According to mBEEF, Fe$_{2}$PtMnNi$_{4}$ (space group P4/mmm) (remark: doubtful: it includes the strain energy of another functional's geometry) has a formation energy from the elements of -0.17 eV per atom.
According to HSE12, Pb<sub>2</sub>Sb<sub>4</sub>SiSn (space group No. 82) has a theoretical energy gap of 0.00 eV.
According to HSE06, La$_{6}$CoSn$_{2}$ (space group P$\bar{6}$2m) (+1.5% biaxial strain in the (0001) plane) has a theoretical energy gap of 0.00 eV.
According to r2SCAN, Zn$_{4}$S$_{2}$SeTe (space group Aem2) has a formation energy from the elements of -0.81 eV per atom.
At the N12 level, HgIn$_{2}$PbI$_{3}$Cl (space group P1) (P1 order with 40% unlike pairs) (remark: doubtful: it includes the strain energy of another functional's geometry) shows an energy measured from that of the Cm ordering with an unlike-pair fraction of 42% of 2.981 meV per atom.
In experiments on unstrained ZnTa2O6 (Pbcn), the volume is 11.32 Å³/atom (diffraction). According to r2SCAN, zinc tantalate (space group C2) (-2.4% biaxial strain in the (001) plane) has a V/N of 12.1 Å^3/atom.
According to r2SCAN, BaSrMgGa$_{2}$Sb$_{4}$ (space group Cm) has a formation energy from the elements of -0.69 eV per atom.
At the rev-vdW-DF2 level, In$_{2}$PbF$_{4}$ (space group I4/mmm) shows a V/N of 19.5 Å^3/atom.
At the r2SCAN level, NaLu2NbO6 (space group R3) (R3 order with 75% unlike pairs) shows an energy measured from that of the R3 ordering with an unlike-pair fraction of 100% of -15.22 meV per atom.
At the vdW-DF-cx level, RuNi$_{6}$Cu (space group P4/mmm) shows a net magnetization of 0.13 Bohr magnetons per atom.
At the DD-PBE0 level, SNF$_{3}$ (space group Pnma) (at 6 GPa) shows a theoretical energy gap of 8.97 eV.
According to PET-MAD-S 1.6 (machine-learned potential), calcium hydride (space group Fm$\bar{3}$m) (+1% biaxial strain in the (001) plane, other dimensions held) has an energy difference ΔE with respect to the unstrained lattice of 0.789 meV per atom and an average in-plane stress (σ$_{xx}$ + σ$_{yy}$)/2 (tensile > 0) of 0.985 GPa.
According to HSE06, Cd3HgS4 (space group Amm2) (-0.75% biaxial strain in the (010) plane) has a theoretical energy gap of 1.77 eV.
At the PET-OMat-S (machine-learned potential) level, VSn$_{4}$ (space group I$\bar{4}$2m) (+2% uniaxial strain along [100]) shows a V/N of 24.8 Å^3/atom.
At the r²SCAN+D3(BJ) level, SiHF3 (space group P63) (at 2 GPa) shows a V/N of 12.3 Å^3/atom.
At the r2SCAN level, Ag$_{2}$SiS$_{3}$ (space group P2$_{1}$/c) (+2% biaxial strain in the (001) plane) shows a V/N of 21.8 Å^3/atom.
According to HSE06, Pd$_{3}$Au$_{2}$Sn$_{3}$ (space group R$\bar{3}$m) has a theoretical energy gap of 0.00 eV.
According to HSE06, Pd$_{5}$PbAs (space group P4/mmm) (remark: doubtful: it includes the strain energy of another functional's geometry) has a formation energy from the elements of -0.56 eV per atom.
According to GW (G₀W₀@PBE), BaPd$_{2}$S$_{4}$ (space group P2$_{1}$/m) has a theoretical energy gap of 1.59 eV.
According to r2SCAN, barium hexafluoronickelate(IV) (space group R$\bar{3}$m) has a hole conductivity effective mass (directional harmonic mean) of 4.714 m_0.
At the PBEsol level, Mn$_{8}$FeCoZn$_{2}$ (space group I4/mmm) (remark: not the ground state; doubtful) shows a DOS near E$_{F}$ (about ±0.4 eV) of 1.173 states/eV per atom, a spin polarisation of the electronic states near the Fermi level of -6.48 %, a Voigt–Reuss–Hill shear modulus of 111.6 GPa, a VRH Young's modulus of 275.3 GPa, a stiffness matrix element C11 of 244.7 GPa and a stiffness matrix element C12 of 140.3 GPa.
According to r2SCAN, Sc$_{3}$Y$_{2}$Ga$_{2}$N$_{7}$ (space group R3m) (at 6 GPa) has a relative change in volume ΔV/V$_{0}$ of -2.796 %.
At the SOGGA level, Hf$_{3}$Nb$_{4}$N$_{7}$ (space group C2/m) shows a formation energy from the elements of -1.59 eV per atom.
According to PBEsol+DMFT, IrCo$_{3}$ (space group Pm$\bar{3}$m) has a highest long-lived on-site d-electron moment in the paramagnetic (PM) phase of 0.703 μB, a max. instantaneous d moment of 1.636 μB and an effective mass enhancement of 1.996.